First-principles data

According to r²SCAN, chromium nitride (I4/mmm) has a Hill-averaged shear modulus G<sub>H</sub> of 192.8 GPa, a Hill-averaged Young's modulus of 470.3 GPa, a largest atomic spin magnetic moment of 2.656 Bohr magnetons, a VRH Poisson's ratio of 0.219, a polycrystalline P-wave velocity of 9.385 km/s and a transverse wave speed c<sub>T</sub> in a polycrystalline solid of 5.627 km/s. In the lab, CrN (Fm-3m) shows a Young's modulus of 400 GPa (298 K) and a Poisson's ratio of 0.22 (film). In the lab, CrN (orthorhombic, Pnma) shows an ordered moment of 2.4 μB (for Cr).
At the PET-MAD-S 1.6 (machine-learned potential) level, NbTaP<sub>2</sub> (Imm2) shows a Hill-averaged shear modulus G<sub>H</sub> of 97.94 GPa, a Hill-averaged Young's modulus of 246.4 GPa, a VRH Poisson's ratio of 0.258, a polycrystalline P-wave velocity of 5.845 km/s, a transverse wave speed c<sub>T</sub> in a polycrystalline solid of 3.338 km/s and an elastic Debye temperature θ<sub>D</sub> of 439.6 K.
At the PET-MAD-S 1.6 (machine-learned potential) level, SnCu<sub>4</sub>P<sub>4</sub> (P-43m) shows a Hill-averaged shear modulus G<sub>H</sub> of 19.14 GPa, a Hill-averaged Young's modulus of 53.53 GPa, an elastic tensor component C<sub>11</sub> of 107.1 GPa, an elastic tensor component C<sub>12</sub> of 78.27 GPa, an elastic tensor component C<sub>44</sub> of 23.13 GPa and a VRH Poisson's ratio of 0.399.
According to MACE-MPA-0 (machine-learned potential), SrNbSbS6 (P312) has a Hill-averaged shear modulus G<sub>H</sub> of 10.59 GPa, a Hill-averaged Young's modulus of 29.27 GPa, an elastic tensor component C<sub>11</sub> of 79.51 GPa, an elastic tensor component C<sub>12</sub> of 46.82 GPa, an elastic tensor component C<sub>13</sub> of 27.89 GPa and an elastic tensor component C<sub>33</sub> of 41.13 GPa.
According to PET-OMat-S (machine-learned potential), Pt<sub>10</sub>LaNa (P6/mmm) has a Hill-averaged shear modulus G<sub>H</sub> of 68.05 GPa, a Hill-averaged Young's modulus of 179.5 GPa, an elastic tensor component C<sub>11</sub> of 225.5 GPa, an elastic tensor component C<sub>12</sub> of 113.2 GPa, an elastic tensor component C<sub>13</sub> of 123.9 GPa and an elastic tensor component C<sub>33</sub> of 345.6 GPa.
According to MACE-MPA-0 (machine-learned potential), Fe2Co2Pt (R3m) has a Hill-averaged shear modulus G<sub>H</sub> of 68.25 GPa, a Hill-averaged Young's modulus of 182.2 GPa, an elastic tensor component C<sub>11</sub> of 335.6 GPa, an elastic tensor component C<sub>12</sub> of 145.5 GPa, an elastic tensor component C<sub>13</sub> of 104.5 GPa and an elastic tensor component C<sub>33</sub> of 288.8 GPa.
At the MACE-MPA-0 (machine-learned potential) level, Sn<sub>2</sub>CaPbO<sub>6</sub> (P4/mmm) shows a Hill-averaged shear modulus G<sub>H</sub> of 80.95 GPa, a Hill-averaged Young's modulus of 205.6 GPa, an elastic tensor component C<sub>11</sub> of 274.8 GPa, an elastic tensor component C<sub>12</sub> of 86.95 GPa, an elastic tensor component C<sub>13</sub> of 84.74 GPa and an elastic tensor component C<sub>33</sub> of 275.5 GPa.
At the GGA-PBE level, PbSnSi<sub>6</sub> (R3m) shows a Hill-averaged shear modulus G<sub>H</sub> of 43.02 GPa, a Hill-averaged Young's modulus of 105.9 GPa, an elastic tensor component C<sub>11</sub> of 130.2 GPa, an elastic tensor component C<sub>12</sub> of 38.56 GPa, an elastic tensor component C<sub>13</sub> of 30.51 GPa and an elastic tensor component C<sub>33</sub> of 129.7 GPa.
According to PET-MAD-S 1.6 (machine-learned potential), zirconium nitride fluoride (F-43m) has a Hill-averaged shear modulus G<sub>H</sub> of 59.86 GPa, a Hill-averaged Young's modulus of 164.4 GPa, an elastic tensor component C<sub>11</sub> of 433.3 GPa, an elastic tensor component C<sub>12</sub> of 106.5 GPa, an elastic tensor component C<sub>44</sub> of 25.79 GPa and a VRH Poisson's ratio of 0.373.
At the PW91 level, SiGe (I-4m2) shows a Hill-averaged shear modulus G<sub>H</sub> of 53.98 GPa, a Hill-averaged Young's modulus of 130.4 GPa, an elastic tensor component C<sub>11</sub> of 154.1 GPa, an elastic tensor component C<sub>12</sub> of 22.89 GPa and an elastic tensor component C<sub>13</sub> of 46.94 GPa.
At the GGA-PBEsol level, CuIn2SbS2 (I-4m2) shows a Hill-averaged shear modulus G<sub>H</sub> of 19.74 GPa, a Hill-averaged Young's modulus of 53.32 GPa, an elastic tensor component C<sub>11</sub> of 98.60 GPa, an elastic tensor component C<sub>12</sub> of 35.97 GPa, an elastic tensor component C<sub>13</sub> of 50.20 GPa and an elastic tensor component C<sub>33</sub> of 68.37 GPa.
At the MACE-MPA-0 (machine-learned potential) level, Ni<sub>2</sub>FeMn (C2/m) (remark: not the ground state) shows a Hill-averaged shear modulus G<sub>H</sub> of 84.59 GPa, a Hill-averaged Young's modulus of 212.2 GPa, a VRH Poisson's ratio of 0.255, a polycrystalline P-wave velocity of 5.570 km/s, a transverse wave speed c<sub>T</sub> in a polycrystalline solid of 3.196 km/s and an elastic Debye temperature θ<sub>D</sub> of 469.1 K.
At the Stillinger-Weber (force field) level, ZnCdTe<sub>2</sub> (P3m1) shows a Hill-averaged shear modulus G<sub>H</sub> of 20.52 GPa, a Hill-averaged Young's modulus of 53.95 GPa, an elastic tensor component C<sub>11</sub> of 83.19 GPa, an elastic tensor component C<sub>12</sub> of 37.05 GPa, an elastic tensor component C<sub>13</sub> of 30.82 GPa and an elastic tensor component C<sub>33</sub> of 74.41 GPa.
According to PET-OMat-S (machine-learned potential), magnesium plumbide (Fm-3m) has a Hill-averaged shear modulus G<sub>H</sub> of 20.55 GPa, a Hill-averaged Young's modulus of 50.71 GPa, an elastic tensor component C<sub>11</sub> of 56.86 GPa, an elastic tensor component C<sub>12</sub> of 19.21 GPa, an elastic tensor component C<sub>44</sub> of 21.79 GPa and a VRH Poisson's ratio of 0.234. When it is measured, the shear modulus is 28.3 GPa, the Young's modulus is 68.2 GPa, the C11 is 71.7 GPa, the C12 is 22.1 GPa, the C44 is 30.9 GPa and the Poisson's ratio is 0.21.
According to r2SCAN+rVV10, ZnMg<sub>3</sub>O<sub>4</sub> (Pm-3m) has a Hill-averaged shear modulus G<sub>H</sub> of 121.3 GPa, a Hill-averaged Young's modulus of 296.1 GPa and a relative energy E<sub>rel</sub> (reference: R-3m structure) of -2.96 meV atom⁻¹.
At the PET-OMat-S (machine-learned potential) level, VIn<sub>2</sub>CS (P-6m2) shows a Hill-averaged shear modulus G<sub>H</sub> of 22.75 GPa, a Hill-averaged Young's modulus of 61.97 GPa, an elastic tensor component C<sub>11</sub> of 134.6 GPa, an elastic tensor component C<sub>12</sub> of 73.50 GPa, an elastic tensor component C<sub>13</sub> of 25.79 GPa and an elastic tensor component C<sub>33</sub> of 156.3 GPa.